HSE06 predicts that Ca4Mg in I4/m has a computed bandgap of 0.00 eV.
PBEsol gives Al₄FeTi₃ in No. 123 (with the lattice vectors of Mn₃FeAl₄) a computed bandgap of 0.00 eV.
HSE06 gives In3GaAs4 in P-4m2 (-0.75% biaxial strain in the (110) plane) a computed bandgap of 0.57 eV. Experiment gives unstrained In0.75Ga0.25As (alloy, F-43m) a band gap of 0.57 eV (12 K, band-to-band photoluminescence peak).
HSE06 predicts that HfTaNbC3 in P3m1 (+1.2% biaxial strain in the (11-20) plane) has a computed bandgap of 0.00 eV.
PBEsol gives KRhSe₂ in No. 160 ((0001)-plane biaxial strain: +3%) a computed bandgap of 0.64 eV.
HSE06 gives Au₂KRbSSe in No. 38 a computed bandgap of 2.84 eV.
HSE06 predicts that CsRb₃Se₂ in No. 115 has a computed bandgap of 2.54 eV.
HISS+SOC predicts that Ba₂Cl₂O₂Zn in No. 12 has a computed bandgap of 6.29 eV.